How well do first-principles methods describe vacancy-ordered double perovskite Cs2WBr6 (Fm-3m)?

Volume. Calculations give 37.66 Å³/atom with DFT (PBE). Measurements give 34.34 Å³/atom (diffraction).

Formation energy. Calculations give -1.12 eV/atom with DFT (PBE). Measurements give -1132 kJ/mol, or -1.304 eV/atom (formation enthalpy, single crystal, 298 K).